compound	symmetry	case	method	remark	static dielectric constant	measured
AgCd₂GaSe₄	I-42m, #121	-	r2SCAN	doubtful	10.4	-
Ga4AlP2As3	R3m	-	PBEsol	doubtful	13.7	-
orthorhombic Cu₂ZnSiS₄	-	-	PBEsol	-	9.7	-
Zn₂SiO₄-III	Pnma, #62	-	r2SCAN	-	6.4	Zn2SiO4 (willemite, R-3): static permittivity 6.6 (ceramic, microwave frequency)
lithium niobate-type ZnGeO₃	-	-	r2SCAN+D3(BJ)-ATM	-	17.7	-
Cs₂Mg₂Au₂SeS₃	Cm, #8	-	r2SCAN	-	9.1	-
ideal beta-cristobalite GaPO₄	-	-	PBEsol	-	4.2	GaPO4 (low-temperature form, point group 32, P3121): static permittivity 5.8 (single crystal, along a, 298 K, clamped)
Sr₂AlNbO₆	Fm-3m, #225	biaxial ε_∥ = +1%, (110) plane	PBEsol	-	30.6	unstrained Sr2AlNbO6 (Fm-3m): static permittivity 25 (ceramic, microwave frequency)
Ba₃As₂P₄N₈O₆	P-1, #2	-	r2SCAN	-	11.2	-
CsK₃Au₂Sb₂	Pm, #6	-	PBEsol	doubtful	13.7	-
α-quartz GeO₂	P3₁21, #152	uniaxial strain ε = +1.6% along [1-100]	r2SCAN	-	5.9	unstrained GeO2 (P42/mnm): static permittivity 14.5 (single crystal, in the basal plane, infrared reflectance)
Cs2ThSnS4	P2/m	-	PBEsol	-	24.8	-
monoclinic Sc₂O₃	-	-	PBEsol	-	24.4	Sc2O3 (Ia-3): static permittivity 14.5
Ba4Se3Te	I4/mmm	-	r2SCAN+D3(BJ)	-	12.6	-
Ba₂SiGeO₆	P2₁, #4	-	PBEsol	-	14.0	-
Zn₂SnSiN₄	I-4, #82	biaxial ε_∥ = -1%, (001) plane	r2SCAN	-	10.4	-
K₂Sr₂AsP	P-4m2, #115	-	PBEsol	doubtful	10.0	-
InScGe₂O₇	C2, #5	with the lattice vectors of YScGe₂O₇	PBEsol	-	14.2	-
LiCdInSe₃	Cm, #8	biaxial ε_∥ = +2.4%, (001) plane	r2SCAN	-	9.3	-
K₃VO₄	I-42m, #121	biaxial ε_∥ = -1%, (001) plane	r2SCAN	-	5.6	-
LiTaF₆	C2/m, #12	-	r2SCAN+D3(BJ)	-	5.8	-
Cu₂InGaSe₄	I-4, #82	-	PBEsol	-	11.8	-
BaSrPCl	R3m	-	r2SCAN	-	13.2	-
Li₂AlIrO₄	P2/m, #10	-	N12	-	17.5	-
AgCu₂PS₄	Pmn2₁, #31	uniaxial strain ε = +2.4% along [010]	r2SCAN	-	9.6	-
Sr2Si3GeO10	P-1	-	PBEsol	-	11.6	-
LuInO₃	P2₁/m, #11	-	r2SCAN	-	9.3	-
Sb₂ScAlO₆	R3m, #160	applied [1-100]–[0001] shear of +1.5%	r2SCAN	-	13.0	-
InAl₃N₄	Pmm2, #25	-	r2SCAN	-	9.0	-
BaBO₃	P1, #1	-	PBEsol	-	8.7	-
Rb2LiIrCl6	I4/m	-	PBEsol	-	12.4	-
BaZrO3	I4/mcm	-1.5% biaxial strain in the (001) plane	r2SCAN	-	43.4	unstrained BaZrO3 (cubic perovskite, Pm-3m): static permittivity 43